DFT results

Y5P4S (I4/m, no. 87) by SevenNet-0 (machine-learned potential) => bulk modulus 89 GPa
ScHfIr2 (I4/mmm, no. 139) by BEEF-vdW (remark: doubtful: it includes the strain energy of another functional's geometry) => E_f -0.99 eV/atom
Mg2Co4As3P (Amm2) by DFT (PBEsol) => bulk modulus 127 GPa
K2N2F (C2/m), (010) surface, 7.6 Å film by BLYP => surface energy γ 0.29 J/m²
GaAl4P2Sb3 (Cm, no. 8) by hybrid DFT (HSE06) => E_f -0.40 eV/atom
CsVMo2O8(10-10) surface (P-3m1, no. 164), thickness t = 9.8 Å by DFT (r2SCAN) => average distance from each atom to its closest neighbor 1.826 Å, z_max − z_min of the slab's atomic positions 7.951 Å, minimum atomic pair distance r_min 1.592 Å
Ti3VC2N2 (C2/m, no. 12) by DFT (r2SCAN) => N(E) within ~0.2 eV of EF 0.462 states/eV per atom
zinc metasilicate (Pnma, no. 62) by hybrid DFT (HSE06) => E_f -2.14 eV/atom [observed: ZnSiO3 (phase not stated): formation enthalpy = -1260 kJ/mol (298 K)]
SrPt5Sb (P-1, no. 2), Sb(Pt)^{0} (site 2 of 5), 42-atom cell, chemical potentials of the pure elements by DFT (PBEsol) => ΔEf 0.65 eV
Fe3Ge (Pm-3m) by MS-B86bl => N(E) within ~0.4 eV of EF 0.602 states/eV per atom, spin polarization around the Fermi energy -7.44 %, largest single-site spin moment (m_max) 2.472 μB [observed: ordered moment = 2.2 μB (for Fe, by magnetisation measurements)]
lithia (P42/mnm, no. 136), P(O), site fraction 1/8 by AK13 => net spin magnetisation per cell 1 μB, largest single-site spin moment (m_max) 0.385 μB
CdZnSeTe (Pmn21, no. 31), Ga(Zn), dopant: Ga, 25% by hybrid DFT (HSE06) => computed widest gap in the density of states around EF 0.590 eV, computed gap between the highest occupied and lowest unoccupied levels 0.000 eV